crystal	space group	theory	result	observed
tetragonal InCl	P4/nmm	r²SCAN	crystallographic density D_x 4.13 g cm⁻³; decomposition energy ΔE_d (compound minus competing phases) 29 meV atom⁻¹; E_coh 2.80 eV/atom	InCl (P213): cohesive energy 2.95 eV per atom; InCl (cubic, P213): density 4.19 g/cm³ (298 K)
CsCa(OH)3	R3c	r²SCAN	atomic volume 13.4 Å3/atom	-
monoclinic OsReAsS3	P2_1	r²SCAN+rVV10	atomic volume 16.1 Å3/atom	-
cubic perovskite CsEuCl3	-	GGA-PBE	crystallographic density D_x 3.55 g cm⁻³; decomposition energy ΔE_d (compound minus competing phases) 10 meV atom⁻¹; E_coh 3.67 eV/atom	-
monoclinic CsCuO2	C2/c	r²SCAN+U	total magnetic moment per atom 0.00 μB/atom	-
tetragonal RuRh2PtAl4	P4/mmm	r²SCAN	calculated band gap 0.00 eV	-
orthorhombic Zr2FeSb2	Pmn2_1	r²SCAN	maximum local moment m_max 2.01 μB; saturation magnetic polarisation J_s 0.00 T; unsigned degree of spin polarisation at E_F 0.0 %; energy of the lowest non-ferromagnetic order relative to the ferromagnetic state -21.5 meV per magnetic atom	-
orthorhombic Sr3Fe2O5(OH)2	Cmmm	r²SCAN+rVV10	atomic volume 12.4 Å3/atom	-
monoclinic Rb2CoO3	C2/m	r²SCAN+rVV10	energy of the lowest non-ferromagnetic order relative to the ferromagnetic state -383 meV per magnetic atom	-
tetragonal LuFe2P2	I4/mmm	r²SCAN	atomic volume 13.1 Å3/atom	-
orthorhombic VCrAs2	Pnnm	r²SCAN	maximum local moment m_max 2.84 μB; saturation magnetic polarisation J_s 0.00 T; unsigned degree of spin polarisation at E_F 0.0 %; energy of the lowest non-ferromagnetic order relative to the ferromagnetic state -32 meV per magnetic atom	-
cubic BaSnO3	Pm-3m	r²SCANh	calculated minimum direct band gap 3.00 eV; crystallographic density D_x 7.23 g cm⁻³; decomposition energy ΔE_d (compound minus competing phases) -38 meV atom⁻¹	smallest direct gap 3.1 eV (cubic perovskite, single crystal, optical transmission), density 7.24 g/cm³